First-principles data

Calculations on tetragonal strontium molybdate with r2SCAN yield a B<sub>0</sub> of 73 GPa. Measurements on SrMoO4 (I41/a) find a bulk modulus of 73 GPa.

With r2SCAN, we obtain for orthorhombic Mg<sub>2</sub>MnGa<sub>3</sub> in Cmcm, #63 a B<sub>0</sub> of 63 GPa.

Calculations on trigonal Na<sub>3</sub>Ba<sub>9</sub>Pd<sub>2</sub> in P-3m1, #164 with r2SCAN yield a B<sub>0</sub> of 11 GPa.

Calculations on tetragonal MnCo<sub>3</sub>Ga<sub>4</sub> in P4/mmm, #123 with r2SCAN yield a B<sub>0</sub> of 147 GPa.

Calculations on orthorhombic iron vanadate (FeVO<sub>4</sub>) in Cmcm, #63 with r2SCAN+U yield a B<sub>0</sub> of 101 GPa. When FeVO4 (P2/c) is measured, the bulk modulus is 174 GPa (high-pressure powder XRD).

Calculations on orthorhombic ZrNbB<sub>2</sub> in Amm2, #38 with r2SCAN yield a B<sub>0</sub> of 219 GPa.

With r2SCAN, we obtain for triclinic RuCu<sub>3</sub>Si<sub>8</sub>P<sub>12</sub> in P1, #1 a B<sub>0</sub> of 105 GPa.

Calculations on orthorhombic V<sub>3</sub>C<sub>2</sub> in Cmcm, #63 with r2SCAN+rVV10 yield a B<sub>0</sub> of 293 GPa.